DFT results

crystal & symmetry & system & theory & volume [Å³ per atom] & lab value \\
\hline
β-Si3N4 & P63/m & started as P63/m & PET-MAD-S 1.6+D3(BJ) (machine-learned potential) & 10.3 & volume 10.42 Å³/atom (diffraction) \\
YScAl2O6 & #164 & (10-10)-plane biaxial strain: -1.2% & GGA-PBEsol & 10.9 & - \\
SrAg2Si2 & #139 & - & MACE-MPA-0 (machine-learned potential) & 20.8 & volume 20.11 Å³/atom (diffraction) \\
V2S3Se & P-6m2 & - & PBE+D3(BJ) & 17.1 & - \\
ScTaO4 & #7 & P = 6 GPa & vdW-DF-C09 & 10.3 & - \\
BaAl2B2O7 & #155 & - & r²SCAN & 15.0 & - \\
orthorhombic SiSe2 & - & - & MACE-MPA-0+D3(BJ) (machine-learned potential) & 28.5 & volume 28.28 Å³/atom (diffraction) \\
rock-salt ZrC & Fm-3m & - & GGA-PBEsol & 12.7 & volume 12.98 Å³/atom (298 K, diffraction) \\
ScNbPt2 & Amm2 & - & MACE-MPA-0 (machine-learned potential) & 17.6 & - \\
Si4Ge3C & #215 & - & GFN1-xTB (tight binding) & 19.5 & - \\
CsSnBr2I & #38 & +2% uniaxial strain parallel to [001] & PBE+D3(BJ) & 42.9 & - \\
Ti2MoRu & #10 & - & GGA-PBE & 15.3 & - \\
PrH3O3 & P63/m & - & PET-OMat-S (machine-learned potential) & 10.0 & - \\
MgAuN & #216 & - & GGA-PBEsol & 13.9 & - \\
Mn3AlC & #221 & - & LDA & 10.3 & - \\
SiGe & #194 & - & r²SCAN & 17.8 & - \\
C15 YAl2 & - & - & PW91 & 20.3 & - \\
ZrSn2SiO8 & #12 & - & MACE-MPA-0 (machine-learned potential) & 11.5 & - \\
TaNbW2 & #216 & P = 3 GPa & PET-OMAD-S (machine-learned potential) & 16.3 & - \\
CaCrP & #109 & - & GGA-PBE & 20.5 & - \\
orthorhombic ZnSb & - & - & GGA-PBEsol & 23.8 & volume 24.41 Å³/atom (diffraction) \\
In2AsP & #115 & +1% uniaxial strain parallel to [001] & PET-OMAD-S (machine-learned potential) & 26.9 & - \\
HgCdSeTe & R3m & - & GGA-PBEsol & 24.8 & - \\
GeTiO3 & #38 & - & r²SCAN & 12.2 & - \\
As2AlB3N6 & #156 & P = 1 GPa & r2SCAN+D3(BJ) & 10.5 & - \\
Zn2SSe & #160 & - & PET-OMat-S (machine-learned potential) & 21.9 & - \\
CdZn2S2Se & #156 & - & SevenNet-0 (machine-learned potential) & 23.2 & - \\
CuCdGaO3 & P3m1 & - & GGA-PBEsol & 11.0 & - \\
Y2Ga5BN8 & #156 & P = 9 GPa & GGA-PBE & 11.9 & - \\
Hf2ZrMoN4 & P4mm & - & GGA-PBE & 11.5 & - \\
W4MoN5 & #187 & - & r²SCAN & 10.2 & - \\
Ge2SiN4 & Pm & - & GGA-PBEsol & 11.7 & - \\